TiNbVN3 (Imm2, orthorhombic), under uniaxial strain of +3% in the [100] direction
functional: DFT (PBE)
volume: 10 Å³ per atom

GaAlO3 (R3m, rhombohedral)
functional: DFT (PBEsol)
volume: 11 Å³ per atom

ordered Ge0.8Si0.2 (C2/m, monoclinic), -1.6% (100) biaxial strain
functional: PET-OMat-S (machine-learned potential)
volume: 23 Å³ per atom

CaSrCuO3 (Imm2, orthorhombic)
functional: DFT-LDA
volume: 13 Å³ per atom

MgZnO2 (Pm), -0.5% biaxial strain in the (001) plane
functional: rigid-ion Morse (force field)
volume: 9 Å³ per atom

In2GaAlAs4 (Pm, monoclinic), -1.5% (100) biaxial strain
functional: DFT (PBE)
volume: 26 Å³ per atom

Mn4HgPb (P-6m2), -1.2% biaxial strain in the (10-10) plane
functional: SevenNet-0 (machine-learned potential)
volume: 18 Å³ per atom

MnCoPd2 (Pmmm, orthorhombic)
functional: AM05
volume: 13 Å³ per atom

rock-salt TiN, +1.5% (001) biaxial strain
functional: optB86b-vdW
volume: 10 Å³ per atom
experiment: unstrained TiN (Fm-3m): volume 9.51 Å³/atom (diffraction)

hexagonal Pd2Si
functional: MACE-MPA-0 (machine-learned potential)
volume: 14 Å³ per atom
experiment: volume 13.94 Å³/atom (diffraction)

TiVO4 (Pmc21, orthorhombic), -1% (001) biaxial strain
functional: MACE-MPA-0 (machine-learned potential)
volume: 16 Å³ per atom

Ag2Te (F-43m, cubic), under 2 GPa pressure
functional: PET-MAD-S 1.6 (machine-learned potential)
volume: 23 Å³ per atom
experiment: Ag2Te (P21/c) at ambient pressure: volume 22.58 Å³/atom (295 K, diffraction)

BaCaSn2O6 (Pm, monoclinic)
functional: rigid-ion Morse (force field)
remark: doubtful
volume: 14 Å³ per atom

Ca2Cd3Si (R-3m, rhombohedral)
functional: PET-OMAD-S (machine-learned potential)
volume: 23 Å³ per atom

Ru3Ir (Imm2, orthorhombic), -0.8% (100) biaxial strain
functional: DFT (PBEsol)
volume: 13 Å³ per atom

FeB-type TiSi (Pnma), -1.5% uniaxial strain along [010]
functional: r2SCAN meta-GGA
volume: 15 Å³ per atom